First-principles data

| Crystal | Space group | Case | Method | Remark | Result | experimental value |
|---|---|---|---|---|---|---|
| La₅In₃ | C2/c | neutral In vacancy (next to 2 In and 8 La), periodic cell with 32 atoms | PBEsol | - | mean density of states in a window of roughly ±0.4 eV centred on EF 1.255 states/eV per atom | - |
| Ta3Mo2Fe | P4/mmm | - | PET-OMat-S (machine-learned potential) | - | softest optical mode frequency at q = 0 (negative if unstable) 66.49 cm-1 | - |
| Mg₆Bi₂N | Fm3̄m | - | PET-MAD-S 1.6 (machine-learned potential) | - | speed of sound (longitudinal, polycrystalline) 3.917 km/s; transverse wave speed cT in a polycrystalline solid 2.030 km/s; Debye temperature derived from elastic moduli 247.5 K | - |
| Al₄Zr₂C₅ | R3̄m | P replacing C (next to 5 Al), with 20% phosphorus | r2SCAN | - | a 3.412 Å; lattice constant c 43.43 Å; average bond length at the dopant site (5 nearest neighbors) 2.478 Å; ΔV/V (per-atom volumes) 10.39 % | - |
| Ta₃Zn₂N | P4₁32 | - | SevenNet-0 (machine-learned potential) | - | shear modulus (VRH average) 71.27 GPa; Young's modulus E in the Hill approximation 192.8 GPa; second-order elastic constant C11 287.6 GPa; second-order elastic constant C12 182.2 GPa; second-order elastic constant C44 87.23 GPa; Poisson's ratio (Voigt–Reuss–Hill average) 0.352 | - |
| Ti₄RuNi₃Si₄ | Pm | Bi replacing Si (site 4 of 4), site fraction 1/8 | HSE06 | - | mean density of states in a window of roughly ±0.4 eV centred on EF 0.426 states/eV per atom | - |
| K₂VBr₆ | Fm3̄m | (111) face, d_slab = 11.7 Å | r2SCAN+D3(BJ)-ATM | doubtful: the run may have ended in a false, metastable or unconverged electronic or spin state | mean density of states in a window of roughly ±0.2 eV centred on EF 0.528 states/eV per atom; spin polarisation in the vicinity of the Fermi level 99.80 % | - |
| NbRh₂Al | P4/mmm | (110) face, d_slab = 4.1 Å | LDA | - | work function Φ 4.7 eV | - |
| BaPtZn | P6₃/mmc | neutral Ba vacancy (site 2 of 2), periodic cell with 36 atoms | HSE06 | - | mean density of states in a window of roughly ±0.4 eV centred on EF 0.283 states/eV per atom | - |
| NiNb₂S₆ | C2/m | neutral S self-interstitial, periodic cell with 27 atoms | HSE06 | - | mean density of states in a window of roughly ±0.4 eV centred on EF 0.148 states/eV per atom | - |
| La₂Rh₂Pd | P4/mbm | (100) face, d_slab = 7.4 Å | HISS | - | work function Φ 2.6 eV | - |
| La₂InGe | Amm2 | neutral La vacancy (next to 4 Ge and 3 In), periodic cell with 28 atoms | vdW-DF-C09 | - | mean density of states in a window of roughly ±0.4 eV centred on EF 0.865 states/eV per atom | - |
| YSiTe₃ | P3̄1m | Sb replacing Te, site fraction 1/18 | HSE06+D3(BJ) | - | theoretical E_LUMO − E_HOMO 0.643 eV; total spin magnetic moment of the cell 1 Bohr magnetons; largest on-site spin moment 0.283 Bohr magnetons | - |
| Ca₄PtAu | C2/c | (001) face, d_slab = 8.2 Å | PBEsol | - | surface formation energy 0.8 J/m2 | - |
| ordered Hf₀.₅Ti₀.₅B₂ | I4̄m2 | - | r2SCAN | - | cell volume per atom 9 A^3/atom | - |
| Os4Si3Ge | R3 | - | r2SCAN | - | CBM effective mass 1.57 m0 | - |
| Cd5S3Te2 | Imm2 | - | PBEsol | - | formation enthalpy -0.5 eV/atom | - |
| ZrCoCu₂ | I4/mmm | neutral B at an interstitial site, 36-site supercell, all Δμ = 0 relative to the elemental phases | BEEF-vdW | doubtful: it includes the strain energy of another functional's geometry | formation energy 1.0 eV | - |
| CdS | P4₂/mnm | (101) face, d_slab = 10.7 Å | HSE06 | - | conduction band minimum below the vacuum level 4.0 eV | CdS (P63mc): electron affinity 4.8 eV (single crystal, photoemission) |
| K₂Pb₂AsSb | P3m1 | Ge replacing Sb, site fraction 1/4 | PBEsol | - | theoretical widest band gap in the vicinity of the Fermi level 0.314 eV; theoretical E_LUMO − E_HOMO 0.000 eV | - |
| Ta₂Pd₃ | I4/mmm | - | SevenNet-l3i5 (machine-learned potential) | - | bulk modulus 180 GPa | - |
| VRh | Cmmm | - | vdW-DF | doubtful: it includes the strain energy of another functional's geometry | formation enthalpy -0.4 eV/atom | - |
| In2GaP2As | P-3m1 | (11-20) surface, 9.5 Å film | r2SCAN | - | mean density of states in a window of roughly ±0.2 eV centred on EF 0.297 states/eV per atom | - |
| AgAlS2 | P3m1 | Li substituting for Ag, 1 in 9 | r2SCAN | - | energy of substitution -2.1 eV | - |